Simulation summary

* FeB-type TiSi [Pnma]: DFT (LDA) V/N 14.2 Å3/atom
* B2AsSb [P-4m2]: PBE0 calculated direct gap E_g,dir 2.181 eV
* TiMoC [P3m1]: DFT (PBEsol) electronic density of states near the Fermi level (within about 0.2 eV) 0.634 states/eV per atom, average Fermi velocity 2.057 10⁵ m/s, ħω_p (directional average) 2.327 eV, in-plane Drude plasma frequency 2.305 eV, ω_p ∥ c 2.372 eV, ρ × λ (directional average) 18.65 10⁻¹⁶ Ω m²
* zinc-blende AlP [F-43m], +2% biaxial strain in the (001) plane: DFT (PBEsol) density ρ 2.309 g/cm3, avg. NN distance r_NN 2.384 Å, shortest P nearest-neighbour distance 2.384 Å, longest P bond length in the first coordination shell 2.384 Å, out-of-plane strain ε_⊥ for the (001) orientation -2.132 %; vs experiment: unstrained AlP (cubic, F-43m): density 2.4 g/cm³ (300 K)
* NaCl-type ScSb: DFT (PBEsol) density ρ 5.664 g/cm3, avg. NN distance r_NN 2.902 Å, a-axis lattice constant 5.804 Å, average nearest-neighbor distance at the 6-coordinate Sb site 2.902 Å; vs experiment: a = 5.859 Å (NaCl type)
* Al3PAs2 [I-4m2, no. 119]: DFT (PBEsol) lowest Γ-point phonon frequency excluding acoustic modes (imaginary reported as negative) 88.47 1/cm, average κ_L at 300 K 44.14 W/m-K, lattice thermal conductivity perpendicular to the c axis at 300 K 48.64 W/m-K, mean κ_lat of the monoisotopic crystal at T = 300 K 44.14 W/m-K
* RbSe3Cl [R3m]: HSE06@PBE calculated band-gap energy 1.89 eV
* AgPN2 [I-42d]: DFT (PBEsol) static dielectric constant ε_0 11.6
* rock-salt BaS: DFT (PBE) conduction-band effective mass 0.43 mₑ
* SrCP2 [R-3m, no. 166]: DFT (r2SCAN) formation energy per atom -0.20 eV per atom
* Ta2NbN3 [P-6]: DFT (r2SCAN) lowest Γ-point phonon frequency excluding acoustic modes (imaginary reported as negative) 151.2 1/cm
* Zn2SSe [P3m1, no. 156], +0.8% isotropic strain within the (0001) plane: mBJ calculated band-gap energy 3.10 eV
* VMoC2 [P-3m1, no. 164]: PW91 electronic density of states near the Fermi level (within about 0.2 eV) 0.732 states/eV per atom, average Fermi velocity 3.110 10⁵ m/s
* SrGaGeH [P3m1]: DFT (PBEsol) K_0 52 GPa
* AgZnN [F-43m]: DFT (r2SCAN) V/N 13.4 Å3/atom
* Ru3Cu [P-6m2]: DFT (PBEsol) Θ_D (elastic) 479.4 K
* NbTiCN [R3m, no. 160]: PET-OMat-S (machine-learned potential) V/N 10.6 Å3/atom
* C15 CaNi2 [Fd-3m]: DFT (PBEsol) V/N 14.7 Å3/atom
* fluorite-type SrCl2 [Fm-3m, no. 225]: vdW-DF-C09 V/N 27.8 Å3/atom; vs experiment: volume 28.23 Å³/atom (diffraction)
* β-ZnPd [P4/mmm, no. 123]: DFT (PBE) electronic density of states near the Fermi level (within about 0.2 eV) 0.221 states/eV per atom, average Fermi velocity 10.19 10⁵ m/s, shear modulus (VRH average) 48.96 GPa, aggregate Young's modulus Y (VRH) 131.7 GPa, stiffness matrix element C11 209.5 GPa, stiffness matrix element C12 90.45 GPa
* zinc-blende ZnS [F-43m, no. 216], -0.8% isotropic strain within the (001) plane: GW (G0W0 from PBE) calculated direct gap E_g,dir 3.394 eV; vs experiment: unstrained ZnS (zincblende, F-43m): band gap 3.66 eV (300 K)
* AlGa2N3 [P3m1, no. 156]: DFT (PBEsol) K_0 193 GPa
* 2H-SiC [P6_3mc, no. 186], under 1.5 GPa: Vashishta (force field) lowest Γ-point phonon frequency excluding acoustic modes (imaginary reported as negative) 262.8 1/cm
* rock-salt HfN [Fm-3m]: DFT (PBE) electronic density of states near the Fermi level (within about 0.4 eV) 0.300 states/eV per atom